First-principles data

Task: estimate the PET-MAD-S 1.6+D3(BJ) (machine-learned potential) result for an atomically thin sheet of SnSSe (in-plane strain: +2.4%, biaxial) (remark: without LO-TO splitting).
Answer: highest optical phonon frequency at Γ 321 cm⁻¹

Task: estimate the PET-MAD-S 1.6+D3(BJ) (machine-learned potential) result for BiScN₂ [C2/m, no. 12] (remark: without LO-TO splitting).
Answer: highest optical phonon frequency at Γ 542 cm⁻¹

Task: estimate the PBE result for GaSn [P6₃/mmc, no. 194] (remark: without LO-TO splitting).
Answer: highest optical phonon frequency at Γ 138 cm⁻¹

Q: What does LDA give for Al₃InP₄ [P4̄3m, no. 215] (ε_biax = +1% in the (001) plane) (remark: without LO-TO splitting)?
A: The highest optical phonon frequency at Γ is 426 cm⁻¹.

Q: What does PET-OMat-S (machine-learned potential) give for AgCu₂Bi [F4̄3m, no. 216] (at the lattice parameters of AgCu₂Sn) (remark: without LO-TO splitting)?
A: The highest optical phonon frequency at Γ is 147 cm⁻¹.

Q: What does rigid-ion Morse (force field) give for MgZnO₂ [P3m1, no. 156] (remark: without LO-TO splitting)?
A: The highest optical phonon frequency at Γ is 637 cm⁻¹.

Q: What does PET-OMat-S (machine-learned potential) give for MgCdPbGeO₆ [R3, no. 146] (remark: without LO-TO splitting)?
A: The highest optical phonon frequency at Γ is 599 cm⁻¹.

Q: What does PBEsol give for BaPbZr2O6 [I-42m] (remark: without LO-TO splitting)?
A: The highest optical phonon frequency at Γ is 781 cm⁻¹.

Task: estimate the PET-MAD-S 1.6+D3(BJ) (machine-learned potential) result for ZrSSe [C2/m] (remark: without LO-TO splitting).
Answer: highest optical phonon frequency at Γ 308 cm⁻¹

Task: estimate the PET-OMAD-S (machine-learned potential) result for delta′-niobium mononitride [P6₃/mmc, no. 194] (ε_biax = -2% in the (101̄0) plane) (remark: without LO-TO splitting).
Answer: highest optical phonon frequency at Γ 686 cm⁻¹

In the lab, unstrained HfO2 (P21/c) shows a highest zone-centre phonon of 773 cm⁻¹ (Raman scattering).
Q: What does MACE-MPA-0+D3(BJ) (machine-learned potential) give for anatase HfO2 [I41/amd] (+1% biaxial strain in the (001) plane) (remark: without LO-TO splitting)?
A: The highest optical phonon frequency at Γ is 557 cm⁻¹.

Q: What does PBEsol give for Au₂Zn [Fd3̄m, no. 227] (remark: without LO-TO splitting)?
A: The highest optical phonon frequency at Γ is 250 cm⁻¹.

Task: estimate the PET-MAD-S 1.6 (machine-learned potential) result for Sr₂TlAsI₂ [P6̄m2, no. 187] (ε_biax = +0.75% in the (0001) plane) (remark: without LO-TO splitting).
Answer: highest optical phonon frequency at Γ 164 cm⁻¹

Q: What does PET-OMat-S (machine-learned potential) give for L10 NiFe [P4/mmm, no. 123] (ε_biax = -0.5% in the (001) plane) (remark: without LO-TO splitting)?
A: The highest optical phonon frequency at Γ is 285 cm⁻¹.

Q: What does revPBE+D3(BJ) give for InAlPAs [P3m1, no. 156] (ε_biax = -1.6% in the (0001) plane) (remark: without LO-TO splitting)?
A: The highest optical phonon frequency at Γ is 417 cm⁻¹.

Experiment gives unstrained SiO2 (P3221) a highest zone-centre phonon of 1157 cm⁻¹ (1.5 K, infrared reflectivity fit).
Q: What does Tersoff (force field) give for α-quartz silicon dioxide [P3₁21, no. 152] (ε_biax = +2.25% in the (0001) plane) (remark: without LO-TO splitting)?
A: The highest optical phonon frequency at Γ is 1215 cm⁻¹.